Calculated properties

Experimentally, AuTe2Cl (Cmcm) at ambient pressure has a volume of 26.16 Å³/atom (diffraction). LDA predicts that AuTe₂Cl (space group Cmcm, No. 63) (at 1.5 GPa) has a volume of 24.0 Å³ per atom.
Experiment gives LaB6 (Pm-3m) a volume of 10.26 Å³/atom (diffraction). PBEsol+D3(BJ) predicts that LaB₆ (space group Pm3̄m, No. 221) has a volume of 9.9 Å³ per atom.
PBE predicts that VWO₄ (space group Pmn2₁, No. 31) (under biaxial strain of +3% in the (010) plane) has a volume of 11.1 Å³ per atom.
r²SCAN predicts that Al₃InO₆ (space group R3, No. 146) has a volume of 9.4 Å³ per atom.
PBE+D3(BJ) predicts that ReTiW₂S₈ (space group P3m1, No. 156) (-1% [112̄0] uniaxial strain) has a volume of 17.4 Å³ per atom.
PBE+D3(BJ) gives PtTaS₄ (space group C2/m, No. 12) (at 4 GPa) a volume of 17.6 Å³ per atom.
In the lab, unstrained SiC (27-layer polytype, R3m) shows a volume of 10.34 Å³/atom (diffraction). PBEsol gives 27R-SiC (+3.6% [11̄00] uniaxial strain) a volume of 10.6 Å³ per atom.
r²SCAN gives TiGeO4 (space group Cmmm) a volume of 10.0 Å³ per atom.